Simulation summary

We ran r2SCAN+rVV10 on NaGe2H2(OH) (space group P-3m1) and found that its volumetric mass density is 3.05 g/cm³, its energy relative to competing phases is 89 meV per atom and its cohesive energy per atom is 3.27 eV atom⁻¹.

When monoclinic cesium tetraiodocadmate (space group P2_1/m) is calculated with r2SCAN+rVV10, the mean atomic volume is 47.4 Å³ per atom. As measured, it has a volume of 48.66 Å³/atom (295 K, diffraction).

We ran r2SCAN+rVV10 on SrZnSnSe4 (space group Ama2) and found that its largest Brillouin scattering figure of merit n⁷p²/ρv is 1640 10⁻⁹ m² s/kg, its mean refractive index change per unit pressure is 33.93 10⁻³ per GPa, its largest stress-optical coefficient is 24.79 per TPa and its highest AO figure of merit for longitudinal acoustic waves is 53.89 10⁻¹⁵ s³/kg.

We ran HSE06+D3 on MoTeBr (space group P-1) and found that its magnetic moment is 0.00 μB per atom.